Li3Ag (I4/mmm) by DFT-PBE (remark: doubtful) => average v_F 7.697 10⁵ m/s
LuTaO4 (P-4m2) by SevenNet-0 (machine-learned potential) => atomic volume 11.2 Å³/atom; vs measured: LuTaO4 (P2/c): volume 11.92 Å³/atom (diffraction)
ordered Sc0.5Ga0.5N (P3m1), at the lattice parameters of InGaN2 by GW (G₀W₀@PBE) => calculated band-gap energy 2.57 eV
ordered Ge0.5Si4.5C (Pm) by PBE+D3 => calculated band-gap energy 0.00 eV
CdMgSSe (P3m1) by PET-OMat-S (machine-learned potential) => compression modulus 48 GPa
WMoP3Bi (Cm) by WC => near-Fermi-level density of states (DOS, window half-width ≈ 0.2 eV) 0.203 states/eV per atom
Zr2InC MAX phase by DFT (LDA) (remark: doubtful: the average over energy may be far from the value at the Fermi level itself, and can even change the other way) => near-Fermi-level density of states (DOS, window half-width ≈ 0.2 eV) 0.288 states/eV per atom
In2O3 (P3121) by vdW-DF-C09 => calculated minimum direct energy gap 0.325 eV; vs measured: In2O3 (Ia-3): band gap 2.6 eV
B5P3AsSb (R3m) by PET-OMAD-S (machine-learned potential) => compression modulus 141 GPa
NaGaO2 (P3m1) by PBE+D3(BJ) => calculated minimum direct energy gap 0.264 eV
Ni3Hg2Ga (P4/mmm), at the lattice parameters of Ni3Zn2Ga by DFT-r2SCAN => near-Fermi-level density of states (DOS, window half-width ≈ 0.2 eV) 0.426 states/eV per atom
ordered Ta0.75Nb0.25C (R-3m), (0001) plane strained biaxially by +1.5% by PET-MAD-S 1.6 (machine-learned potential) => strain-induced change in total energy 5.581 meV atom⁻¹, average in-plane stress (tensile positive) 5.370 GPa
TaWS2Se2 (P3m1), (0001) plane strained biaxially by +1.2% by PBE+D3(BJ) => atomic volume 19.7 Å³/atom
L10 TiGa (P4/mmm), -1.2% uniaxial strain along [001] by DFT-PBE => atomic volume 15.7 Å³/atom
ordered Hf0.2Zr0.8O2 (I4/mmm), (001) plane strained biaxially by -2.25% by SevenNet-l3i5+D3(BJ) (machine-learned potential) => strain-induced change in total energy 15.62 meV atom⁻¹, average in-plane stress (tensile positive) -9.398 GPa
Ag2TaSbO6 (R-3) by DFT-PBEsol => calculated minimum direct energy gap 1.802 eV
Nb5Mn5Si6 (P31m), under 2 GPa pressure by DFT-PBE => lattice parameter a 7.207 Å, c 5.041 Å, theoretical density 6.647 g/cm3, average nearest-neighbor distance 2.464 Å, minimum first-shell coordination distance d_min of Nb 2.458 Å, maximum first-shell bond length around niobium 3.222 Å
ordered AlAs0.5Sb0.5 (R3m) by PBE+D3 => ΔE_f -0.27 eV atom⁻¹
Cs2KSbI6 (Fm-3m) by HSE06@PBE => calculated band-gap energy 2.97 eV
SrSnPb2 (P4/mmm), at 1.5 GPa by DFT-PBE (remark: doubtful) => near-Fermi-level density of states (DOS, window half-width ≈ 0.2 eV) 0.396 states/eV per atom, average v_F 4.734 10⁵ m/s
ordered GeS0.5Se0.5 (Cc) by rev-vdW-DF2 => ΔE_f -0.31 eV atom⁻¹
ordered PtSe1.5S0.5, sheet by DFT-PBEsol => ionisation energy 5.83 eV
WP2 (C2/m), +3% uniaxial strain along [001], other dimensions held by optB88-vdW => near-Fermi-level density of states (DOS, window half-width ≈ 0.2 eV) 0.254 states/eV per atom
ReFe2Si (Fm-3m) by DFT-PBEsol => near-Fermi-level density of states (DOS, window half-width ≈ 0.2 eV) 0.751 states/eV per atom, average v_F 2.870 10⁵ m/s, spin polarization P close to the Fermi level 65.17 %, Voigt–Reuss–Hill shear modulus 54.10 GPa, isotropic Young's modulus in the Voigt–Reuss–Hill (VRH) scheme 152.9 GPa, C11 315.7 GPa